Formula, Space group, System, Theory, Calculated energy band gap [eV], experimental value
CuScSi, P-62m, -, r2SCAN, 0.00, -
β-Zn2V2O7, C2/m, -, LDA, 2.16, -
InGaAlN3, P3m1, -, HSE06@PBE, 2.34, -
MgO6Sn5, Cm, at 10 GPa, HSE06, 0.39, -
H2O4Te, P212121, -, rev-vdW-DF2, 1.49, -
Sb2Se5Sn2, Cm, "+2.4% biaxial strain in the (001) plane, other dimensions held", PBEsol, 0.00, -
Mo3Se8Ta, P-6m2, -1.6% biaxial strain in the (0001) plane, r2SCAN, 0.00, -
Pb4S2SeTe, Pm, +0.75% biaxial strain in the (100) plane, r²SCAN+rVV10, 0.43, -
Mo2Si4TiZr, Pmm2, -2% uniaxial strain along [001], LDA, 0.00, -
F4PbSr, R-3m, "+2% biaxial strain in the (0001) plane, other dimensions held", PBE, 4.68, -
Pb3Sn, P-4m2, -, PBEsol, 0.00, -
rock-salt AgCl, -, -, GW (G0W0 from LDA), 2.35, band gap = 3.0 eV